{"compound": "niobium carbide NbC", "space_group": "I4/mmm, #139", "system": "ε_biaxial = +1.6%, strain plane (001)", "method": "DFT-PBEsol", "unit-cell parameter a [angstrom]": 3.196, "unit-cell edge length c [angstrom]": 4.424}
{"compound": "Pd2In3", "space_group": "P-3m1", "system": "Zn substituting for In (11-fold site), 1 in 18", "method": "DFT-PBEsol", "remark": "doubtful", "density of states N(E) averaged over approximately EF ± 0.4 eV [states/eV per atom]": 0.342}
{"compound": "Zn₄CdS₃Se₂", "space_group": "Cm, #8", "method": "DFT-PBE", "crystallographic density Dx [g/cm³]": 4.625, "average nearest-neighbour interatomic distance [angstrom]": 2.401, "unit-cell parameter a [angstrom]": 13.26, "unit-cell edge length b [angstrom]": 3.989, "unit-cell edge length c [angstrom]": 9.765, "conventional unit cell angle β [deg]": 119.2}
{"compound": "NbTi intermetallic", "space_group": "Cmmm, #65", "method": "DFT-PBEsol", "unit-cell parameter a [angstrom]": 3.222, "unit-cell edge length b [angstrom]": 4.569, "unit-cell edge length c [angstrom]": 4.588, "crystallographic density Dx [g/cm³]": 6.922, "average nearest-neighbour interatomic distance [angstrom]": 2.795, "minimum nearest-neighbour distance [angstrom]": 2.795}
{"compound": "C", "space_group": "Fmmm, #69", "system": "2D sheet, 2-layer stack", "method": "r2SCAN+rVV10", "average nearest-neighbour interatomic distance [angstrom]": 1.419, "out-of-plane distance between the outermost atoms [angstrom]": 3.381, "average interlayer distance d [angstrom]": 3.381}
{"compound": "α-GaN (10-10) surface", "system": "film 11.2 angstroms in thickness", "method": "DFT (LDA)", "remark": "doubtful: it includes the strain energy of another functional's geometry", "surface energy σ [J/m²]": 1.98}
{"compound": "niobium silicide NbSi₂", "system": "(0001)-oriented film, ≈9 Å thick, Nb → Cr substitution at the outermost Nb sites", "method": "DFT (r2SCAN)", "density of states N(E) averaged over approximately EF ± 0.2 eV [states/eV per atom]": 0.576, "spin polarization P close to the Fermi level [%]": -4.17, "max. atomic spin moment ms [μB]": 3.070}
{"compound": "MgTe", "space_group": "Fm-3m", "system": "(001) surface, 9.0 Å film", "method": "HSEsol", "theoretical minimum vertical band gap [eV]": 1.963, "observed": "bulk MgTe (F-43m): band gap 3.5 eV (quoted in the Experimental column of Table 1)"}
{"compound": "lithium gallium aluminum oxide Li₂GaAlO₄", "space_group": "C2/m, #12", "system": "(010) face, film 7.2 angstroms in thickness", "method": "DFT (LDA)", "electron affinity χ [eV]": 3.66}
{"compound": "TaW₃Se₄Te₄", "space_group": "P3m1, #156", "system": "neutral Vac_Se (site 3 of 4), 36-atom host supercell, chemical potentials taken from the elemental phases", "method": "rVV10", "formation energy [eV]": 3.00}
{"compound": "ScBi₂SbTe₆", "space_group": "Cm, #8", "system": "neutral Biᵢ, 30-atom host supercell, chemical potentials taken from the elemental phases", "method": "SevenNet-0 (machine-learned potential)", "remark": "doubtful: it includes the strain energy of another functional's geometry", "formation energy [eV]": 1.65}
{"compound": "tantalum niobium nitride Ta₂NbN₃", "space_group": "P-62c, #190", "system": "(10-10) face, film 13.6 angstroms in thickness", "method": "DFT-PBE", "theoretical band gap [eV]": 0.00}